DFT results

## orthorhombic Pr2Sn3Bi (space group Amm2)
r²SCAN results
bulk modulus K: 57 GPa

## tetragonal GeSiO4 (space group I-4)
r²SCAN results
bulk modulus K: 28 GPa

## TbCuW2O8 (space group P-1)
r²SCAN results
bulk modulus K: 123 GPa

## rhombohedral CdInPS (space group R3m)
r2SCAN+rVV10 results
bulk modulus K: 66 GPa

## high-temperature clinoenstatite (MgSiO3) (space group C2/c)
r²SCAN results
bulk modulus K: 120 GPa
measured: bulk modulus 104 GPa (clinoenstatite HP-C2/c, high-pressure phase)

## rhombohedral Zr2MnFe3 (space group R-3m)
r²SCAN results
bulk modulus K: 133 GPa

## orthorhombic YPdZn (space group Pnma)
r2SCAN+rVV10 results
bulk modulus K: 101 GPa

## orthorhombic SrIn (space group Fdd2)
r2SCAN+rVV10 results
bulk modulus K: 31 GPa

## cubic Mg3CdS4 (space group P-43m)
r²SCAN results
bulk modulus K: 60 GPa

## CoSn2 (space group I4/mcm)
r²SCAN results
bulk modulus K: 105 GPa

## hexagonal HoNbB4 (space group P6/mmm)
r²SCAN results
bulk modulus K: 231 GPa

## orthorhombic PdCr2O6 (space group Pnnm)
r²SCAN results
bulk modulus K: 172 GPa

## Mg7Tl5 (space group Cmmm)
r²SCAN results
bulk modulus K: 40 GPa

## tetragonal Ba2CuO4 (space group I4/mmm)
r2SCAN+rVV10 results
bulk modulus K: 106 GPa

## orthorhombic Cs2Li2HfSe4 (space group C222)
r2SCAN+rVV10 results
bulk modulus K: 19 GPa

## Cu3Ge (space group P63/mmc)
PBEsol results
bulk modulus K: 149 GPa

## cubic CaSiO3 perovskite (space group Pm-3m)
r²SCAN results
bulk modulus K: 244 GPa
measured: bulk modulus 246 GPa (perovskite, 298 K, extrapolated to zero pressure (unquenchable phase), K0' fixed at 4, XRD compression)

## orthorhombic GdMn2O5 (space group Pbam)
r²SCAN results
bulk modulus K: 178 GPa

## TaTe3 (space group Cmcm)
r2SCAN+rVV10 results
bulk modulus K: 42 GPa

## Zr3NbO (space group Pm-3m)
r²SCAN results
bulk modulus K: 150 GPa

## tetragonal UMg3Ir4 (space group P4/mmm)
r²SCAN results
bulk modulus K: 162 GPa

## cubic La12Ni6Pb (space group Im-3)
r2SCAN+rVV10 results
bulk modulus K: 42 GPa

## orthorhombic Gd2Al3Si4 (space group Cmce)
r²SCAN results
bulk modulus K: 88 GPa

## hexagonal NbAs (space group P-6m2)
r²SCAN results
bulk modulus K: 169 GPa
measured: NbAs (tetragonal, I41md): bulk modulus 179.6 GPa (powder, 300 K, high-pressure XRD)

## hexagonal Al7C3N3 (space group P63mc)
r²SCAN results
bulk modulus K: 184 GPa

## HfZrO4 (space group P21)
r²SCAN results
bulk modulus K: 214 GPa

## Pr5NiSb2 (space group Pbam)
r2SCAN+rVV10 results
bulk modulus K: 58 GPa

## BaAg5In (space group I-4m2)
r²SCAN results
bulk modulus K: 65 GPa

## cubic Hf2MoTl (space group Fm-3m)
r²SCAN results
bulk modulus K: 146 GPa

## orthorhombic K3AsSe4 (space group Pnma)
r²SCAN results
bulk modulus K: 16 GPa

## Zn2V3O8 (space group P31c)
r2SCAN+U results
bulk modulus K: 157 GPa

## Lu2CdS4 thiospinel
r2SCAN+rVV10 results
bulk modulus K: 74 GPa